Simulation summary

revPBE run on VWO5 [I4mm] (remark: doubtful: it includes the strain energy of another functional's geometry) finished: ΔHf = -1.94 eV/atom
PBEsol run on Sc₂YN₃ [P3̄m1, #164] finished: electronic DOS in a window of about ±0.2 eV centered on the Fermi energy = 0.028 states/eV per atom, isotropic shear modulus μ (Hill approximation) = 146.2 GPa, aggregate Young's modulus Y (VRH) = 351.0 GPa, elastic stiffness c11 = 385.7 GPa, elastic stiffness c12 = 100.2 GPa, elastic stiffness c13 = 96.13 GPa
HSE06@PBE run on WMoSe2Te2 [P-6m2], -1.2% biaxial strain in the (0001) plane finished: calculated electronic band gap = 1.12 eV
PBE run on NbGaNa₈O₈ [C2/m, #12] finished: ΔHf = -1.57 eV/atom
PBEsol run on GeSiN2O [P21], -1.2% biaxial strain in the (001) plane finished: average volume per atom = 12.7 Å³/atom
PBEsol run on CrMoNb₃N₅ [P3m1, #156], P = 9 GPa finished: relative volume variation = -2.458 %
PBEsol run on ZnHgMgTe₃ [Imm2, #44], uniaxial [010] strain of -1% finished: average electron effective mass = 0.07 m_e
rev-vdW-DF2 run on HfTiSe₄ [P3̄m1, #164], cell parameters taken from TiPtSe₄ (remark: doubtful) finished: electronic DOS in a window of about ±0.2 eV centered on the Fermi energy = 0.215 states/eV per atom
r²SCAN run on AlCu [P-6m2], +2% uniaxial strain along [1-100] finished: electronic DOS in a window of about ±0.2 eV centered on the Fermi energy = 0.224 states/eV per atom, mean carrier speed at the Fermi energy = 8.763 10⁵ m/s
PBE run on Al₂CuNi [P2/m, #10], (001) biaxial strain, ε = +0.5% finished: electronic DOS in a window of about ±0.2 eV centered on the Fermi energy = 0.363 states/eV per atom, mean carrier speed at the Fermi energy = 6.672 10⁵ m/s
HSE06@PBE run on SnSSe [Cm, #8], (001) biaxial strain, ε = +0.8% finished: calculated electronic band gap = 1.37 eV [lab value: SnSSe (alloy, P-3m1): band gap = 1.59 eV (nanostructure, diffuse reflectance)]
PET-MAD-S 1.6 (machine-learned potential) run on Al₂InN₃ [Immm, #71], cell parameters taken from GaAl₂N₃ (remark: without LO-TO splitting) finished: highest phonon wavenumber at q = 0 (without LO–TO splitting) = 855 cm-1
LDA run on RbKRe4As4 [C2/m] finished: cell parameter a = 15.10 Å, b-axis lattice constant = 3.953 Å, unit-cell edge length c = 7.294 Å, volumetric mass density = 9.124 g/cm^3, mean nearest-neighbour (NN) spacing = 2.653 Å, conventional unit cell angle β = 102.1 degrees
PBE run on Ge₂Au₂Te₅ [P3m1, #156], ordered, space group P3m1, 43% unlike pairs finished: electronic DOS in a window of about ±0.4 eV centered on the Fermi energy = 0.460 states/eV per atom
r²SCAN run on Pb₂CaLi [F4̄3m, #216], cell parameters taken from LiCaIn₂ finished: calculated electronic band gap = 0.00 eV
PBEsol run on InAlSc₃YN₆ [Pmm2, #25], uniaxial [100] strain of -1.6% finished: calculated smallest direct gap = 0.722 eV
r²SCAN run on WTa₂C₃ [P3̄m1, #164] finished: ΔHf = -0.39 eV/atom
PBEsol run on Pd2LiAg3H4 [Amm2] finished: electronic DOS in a window of about ±0.2 eV centered on the Fermi energy = 0.152 states/eV per atom
HSE06@PBE run on wurtzite AlSb, ε_biax = -2.25% in the (101̄0) plane, all other strains zero finished: calculated electronic band gap = 1.44 eV [lab value: unstrained AlSb (phase not stated): band gap = 1.6 eV (indirect, conduction minimum at X)]
PBEsol run on Hf₂PbSrO₆ [P4/mmm, #123] (remark: doubtful) finished: mh* (harmonic average over directions) = 1.488 m_e
PBEsol run on rutile MgF2 [P42/mnm], at 2.5 GPa finished: calculated electronic band gap = 7.10 eV [lab value: MgF2 (P42/mnm) at ambient pressure: band gap = 12.0 eV]
HSE06@PBE run on Si2GeO6 [C2], +3% biaxial strain in the (001) plane, other dimensions held finished: calculated electronic band gap = 6.33 eV
PET-OMat-S (machine-learned potential) run on MnFeCo2 [P4/mmm] (remark: without LO-TO splitting) finished: highest phonon wavenumber at q = 0 (without LO–TO splitting) = 299 cm-1
PBE+D3 run on Hg₂SeTe [R3m, #160], uniaxial [0001] strain of -2% finished: average volume per atom = 32.2 Å³/atom